Compound & Symmetry & Case & Theory & Remark & Result & experiment \\
\hline
HfZr4CN4 & Imm2 & - & optB88-vdW & doubtful: it includes the strain energy of another functional's geometry & formation energy -1.83 eV/atom & - \\
SnMgSSe & Pmm2 & - & DFT (r2SCAN) & - & density 4.423 g/cm³; mean distance to the nearest neighbour 2.657 Å; lattice constant a 4.086 Å; lattice constant b 5.556 Å; lattice constant c 4.201 Å; mean distance from the Sn site to its 4 nearest neighbours 2.848 Å & - \\
Cs$_{2}$GeI$_{6}$Pb & Fm$\bar{3}$m, no. 225 & (001) biaxial strain, ε = +1% & DFT-PBEsol & - & volume 44.9 Å³/atom & - \\
BGaN$_{4}$Sc$_{2}$ & Pm, no. 6 & - & DFT-PBE & - & mean electron effective mass 0.82 m_e & - \\
ordered CuInS$_{0.5}$Se$_{1.5}$ & C2, no. 5 & - & PET-OMat-S (machine-learned potential) & - & formation energy -0.45 eV/atom & - \\
β-silicon nitride & - & +1.5% strain along [0001], no Poisson relaxation & HSE06@PBE & - & calculated smallest direct gap 5.818 eV & unstrained Si3N4 (cubic spinel, Fd-3m): band gap = 4.8 eV (powder, soft X-ray absorption and emission spectroscopy) \\
ReMoO6 & Cmmm & +1.5% biaxial strain in the (100) plane & DFT-PBE & - & longest distance from Mo to its first shell of neighbours 1.954 Å; strain normal to the (100) plane -0.463 % & - \\
C$_{4}$Ta$_{2}$TiV & C2/m, no. 12 & - & DFT-PBEsol & - & formation energy -0.69 eV/atom & - \\
Al$_{2}$As$_{3}$In$_{4}$N$_{3}$ & Pmm2, no. 25 & (001) biaxial strain, ε = -2% & DFT-PBEsol & - & density of states within about 0.4 eV of the Fermi level 0.199 states/eV per atom; mean in-plane stress, positive in tension -1.779 GPa & - \\
PbRu2TiO6 & R3 & - & CHGNet 0.3.0 (machine-learned potential) & - & bulk modulus 142 GPa & - \\
LiNRu & P6$_{3}$mc, no. 186 & (0001) biaxial strain, ε = +2.4% & DFT-PBE & - & calculated smallest direct gap 0.923 eV & - \\
ordered W$_{0.5}$Mo$_{0.5}$S$_{0.75}$Se$_{1.25}$ & P3m1, no. 156 & under biaxial strain of -3% in the (0001) plane, other dimensions fixed & PBE+D3(BJ) & - & hole mass (harmonic mean over directions) 1.281 m_e; energy relative to the unstrained cell 29.09 meV/atom; mean in-plane stress, positive in tension -8.657 GPa & - \\
GeSiSn & Cm, no. 8 & (100) biaxial strain, ε = +0.8% & GFN1-xTB (tight binding) & without LO-TO splitting & highest zone-center phonon frequency 373 cm-1 & - \\
cubic strontium stannate & Pm$\bar{3}$m, no. 221 & at 5 gigapascals & RPBE & - & lowest optical phonon at the zone centre (negative if imaginary) 67.19 cm⁻¹ & - \\
Ni2Cu3Ag3 & P-6m2 & - & PET-OMat-S (machine-learned potential) & - & bulk modulus 113 GPa & - \\
CuErSn & F$\bar{4}$3m, no. 216 & - & DFT-PBEsol & - & density 8.874 g/cm³; mean distance to the nearest neighbour 2.769 Å; lattice constant a 6.396 Å; mean distance from the Cu site to its 8 nearest neighbours 2.769 Å & - \\